DFT results

| crystal | space group | system | theory | volume [Å³ per atom] | measured |
|---|---|---|---|---|---|
| CaLaO2 | Fd-3m | - | DFT-r2SCAN | 15.4 | - |
| YTh2N3 | P-3m1 | - | DFT-r2SCAN | 16.4 | - |
| TaNbS4 | P-6m2 | - | vdW-DF-cx | 19.0 | - |
| GaVO4 | I4_1md | - | r2SCAN+U | 9.8 | - |
| WSeS | P-6m2 | - | r2SCAN+rVV10 | 19.4 | - |
| Ba2OsO5 | Pnma | no spin | DFT-r2SCAN | 14.9 | - |
| LiSi7B6 | Cmce | - | DFT-r2SCAN | 13.8 | - |
| BeGeB2N4 | I-42m | - | DFT-r2SCAN | 7.4 | - |
| MgSi | P2_1/m | - | DFT-r2SCAN | 18.9 | - |
| MgTa3N4 | P6_3/mmc | - | DFT-r2SCAN | 10.5 | - |
| Ga4OSe4 | R-3m | - | DFT-r2SCAN | 24.3 | - |
| Ca3Mg6SnGeSi3 | P63 | - | DFT-r2SCAN | 22.4 | - |
| SnSi4Se6S4 | I-4 | - | DFT-HSE06 | 38.1 | - |
| AgTaTe2 | P6_3mc | - | r2SCAN+rVV10 | 24.6 | - |
| Ba2SrCa2Ge2N6 | C2/m | - | DFT-r2SCAN | 17.7 | - |
| Ca2WO5 | P2_1 | - | r2SCAN+U | 12.9 | - |
| Na2SnGeS3 | Cm | - | DFT-r2SCAN | 24.0 | - |
| SrLaTiN3 | P4/nmm | - | DFT-r2SCAN | 15.9 | - |
| Bi3SbS6 | C2/m | - | DFT-r2SCAN | 28.8 | - |
| Pt3S4 | Fmmm | - | r2SCAN+rVV10 | 23.6 | - |
| Nd3NiGa10 | Pmmm | - | DFT-r2SCAN | 19.6 | - |
| InS | R-3m | - | r2SCAN+rVV10 | 26.4 | InS (Pnnm): volume = 23.29 Å³/atom (diffraction) |
| ordered KSn0.25Si1.75As3 | C2/c | - | DFT-r2SCAN | 26.1 | - |
| Sc2C | P-3m1 | - | rev-vdW-DF2 | 17.7 | - |